[DFT-LDA] Cu₄PdSn (C2) (remark: doubtful: it includes the strain energy of another functional's geometry): heat of formation = -0.09 eV per atom
[r2SCAN+rVV10] TiMoReS₆ (P3m1): heat of formation = -0.98 eV per atom
[HSE] Ag₃CrF₇ (Cm) (remark: doubtful: it includes the strain energy of another functional's geometry): heat of formation = -1.77 eV per atom
[r²SCAN] La₂MnFe₃As₄ (P-4m2) (remark: not the ground state): heat of formation = -0.60 eV per atom
[MACE-MPA-0 (machine-learned potential)] UPt₂Al₃ (P6/mmm) (remark: not the ground state): heat of formation = -0.73 eV per atom
[GGA-PBEsol] Ti₂MnFeNi₂Al₂ (P-4m2): heat of formation = -0.51 eV per atom
[BEEF-vdW] r-BS (R-3m): heat of formation = -0.44 eV per atom
[r²SCAN] Sc₄Ta₂O₁₁ (P-1): heat of formation = -3.58 eV per atom
[RPA@r2SCAN] lanthanum antimonide (P6₃/mmc): heat of formation = -1.09 eV per atom [experimental value: LaSb (Fm-3m): formation enthalpy = -261.1 kJ/mol (300 K, direct-reaction isoperibol calorimetry)]
[r²SCAN] Y₄Ge₂SeS (R3m): heat of formation = -1.55 eV per atom
[HSE] Co₂BO₃F (R-3c) (remark: not the ground state): heat of formation = -2.15 eV per atom
[GGA-PBEsol] In₃Sb₂Te (P6₃/mmc): heat of formation = -0.09 eV per atom
[LAK] TaNi₆Ga (P4/mmm) (remark: doubtful: it includes the strain energy of another functional's geometry): heat of formation = -0.23 eV per atom
[DFT-LDA] Ni4BSi (P4/mmm): heat of formation = -0.35 eV per atom
[OFR2] Nb2Ru3 (I4/mmm) (remark: doubtful: it includes the strain energy of another functional's geometry): heat of formation = -0.13 eV per atom
[r²SCAN] Co₂PtAl₃ (Cmmm): heat of formation = -0.67 eV per atom
[r²SCAN] ordered Ta₁.₅Nb₀.₅Ru (C2/m): heat of formation = -0.31 eV per atom
[GGA-PBEsol] TaRh₃ (I4/mmm): heat of formation = -0.56 eV per atom
[AM05] Ti₂CuAl (P2₁/m) (remark: doubtful: it includes the strain energy of another functional's geometry): heat of formation = -0.20 eV per atom
[GGA-PBEsol] In₂Ga₂B₄AsP₇ (P1), P1 ordering, 25% unlike pairs: heat of formation = -0.10 eV per atom
[RPA@PBEsol] Mn₂Zr₂CSi₂ (I4/mmm) (remark: doubtful: it includes the strain energy of another functional's geometry): heat of formation = -0.63 eV per atom
[vdW-DF-C09] ordered Ba₀.₅Ca₀.₅Te (P4/mmm): heat of formation = -1.78 eV per atom
[TM] AuPd₂Sn₂ (Pmma) (remark: doubtful: it includes the strain energy of another functional's geometry): heat of formation = -0.47 eV per atom
[r²SCAN] DyCu₂Pb (Fm-3m): heat of formation = -0.12 eV per atom